Task: estimate the r2SCAN+D3(BJ) result for ε-TaN (P-62m, No. 189).
Answer: average volume per atom 11.3 Å³/atom
Measurements on it find a volume of 11.34 Å³/atom (diffraction).

Task: estimate the HSE03 result for WMoC2 (P-6).
Answer: DOS within ~0.4 eV of EF 0.175 states/eV per atom

Task: estimate the r2SCAN-L result for Sr2CrO2Cl2 (I4/mmm, No. 139) (remark: not the ground state).
Answer: net magnetic moment μ 0.57 μ_B/atom

Task: estimate the MACE-MPA-0 (machine-learned potential) result for AgAlSnS4 (silver aluminum tin sulfide) (I-4, No. 82).
Answer: average volume per atom 24.7 Å³/atom

Task: estimate the HISS result for SrZnNiSi2N (F222, No. 22).
Answer: DOS within ~0.4 eV of EF 0.248 states/eV per atom, highest zone-center phonon frequency of the computed cell 1011 cm^-1 and mixing enthalpy with respect to I4/mmm SrNi2Si2N and I4/mmm SrZn2Si2N 35.34 meV/atom

Task: estimate the PET-OMat-S (machine-learned potential) result for the Sr-Ag-In compound SrAg4In (F-43m, No. 216).
Answer: longitudinal acoustic velocity (polycrystalline average) 3.211 km s⁻¹, polycrystalline transverse sound velocity 1.600 km s⁻¹ and ΘD (elastic) 190.2 K

Task: estimate the rVV10 result for ordered In0.75Ga0.25Se0.75S0.25 (R3m, No. 160).
Answer: K0 30 GPa

Task: estimate the PBEsol result for Ba2InAuAs2 (P-6m2).
Answer: DOS within ~0.2 eV of EF 0.600 states/eV per atom

Q: What does r2SCAN+rVV10 give for ordered CuIn0.5Ga0.5SeTe (C2, No. 5) (biaxially strained by +3% in the (001) plane) (remark: doubtful: the gap is so narrow that the bands may be crossed or inverted)?
A: The calculated min. direct gap is 0.144 eV.

Task: estimate the PET-MAD-S 1.6 (machine-learned potential) result for ordered InP0.4As0.2Sb0.4 (R3m, No. 160).
Answer: average volume per atom 29.7 Å³/atom

Q: What does HSE06 give for Hf2Ti2O (hafnium titanium oxide) (P-3m1, No. 164) (remark: without LO-TO splitting)?
A: The highest optical phonon frequency at Γ is 459 cm^-1.

Q: What does PET-OMAD-S (machine-learned potential) give for Cs2Li4Br3Cl3 (I222, No. 23)?
A: The heat of formation is -1.80 eV per atom.

Task: estimate the PBEsol result for CdPbO3 (cadmium lead oxide) (R-3, No. 148) (using the CdSnO3 cell parameters).
Answer: softest optical mode frequency at q = 0 (negative if unstable) 88.01 cm^-1

Task: estimate the r2SCAN+D3(BJ) result for alpha-O (4.5 GPa) (remark: without LO-TO splitting).
Answer: highest optical phonon frequency at Γ 1650 cm^-1

Q: What does r2SCAN+rVV10 give for the Ag-Pd-Al compound AgPd5Al4 (P4/mmm, No. 123)?
A: The DOS within ~0.2 eV of EF is 0.307 states/eV per atom.

Task: estimate the PET-OMat-S (machine-learned potential) result for CdSnAsSb (R3m, No. 160) (+1.5% uniaxial deformation along [0001]).
Answer: softest optical mode frequency at q = 0 (negative if unstable) 35.58 cm^-1

Task: estimate the r2SCAN result for BaCaSnSb2 (barium calcium tin antimonide) (Cmc2_1, No. 36).
Answer: heat of formation -0.90 eV per atom

Q: What does HSE06 give for Zr2Pt2AlSb (I-42d)?
A: The average volume per atom is 20.6 Å³/atom.

Task: estimate the r2SCAN-L result for ZrNbAlC (zirconium niobium aluminum carbide) (P6_3mc, No. 186).
Answer: average volume per atom 15.8 Å³/atom

Task: estimate the SevenNet-l3i5 (machine-learned potential) result for NiCuAl (Amm2).
Answer: average volume per atom 14.2 Å³/atom

Q: What does PBEsol give for SrCaZrPbO6 (R3) (+0.8% uniaxial strain along [1-100])?
A: The softest optical mode frequency at q = 0 (negative if unstable) is 105.2 cm^-1, the orientationally averaged electronic relative permittivity εr,∞ is 5.082 and the n∞ (orientational average) is 2.254.

Task: estimate the PBEsol result for ordered Cd0.6Hg0.4Se (R3m, No. 160) (biaxially strained by +0.5% in the (10-10) plane).
Answer: calculated energy gap 0.00 eV

Task: estimate the rigid-ion Morse (force field) result for Sr3Al2O6 (strontium aluminum oxide) (I4/mmm, No. 139) (remark: without LO-TO splitting).
Answer: highest optical phonon frequency at Γ 746 cm^-1

Q: What does PET-MAD-S 1.6+D3(BJ) (machine-learned potential) give for SrZnO2 (strontium zinc oxide) (Pnma, No. 62) (remark: without LO-TO splitting)?
A: The highest optical phonon frequency at Γ is 658 cm^-1.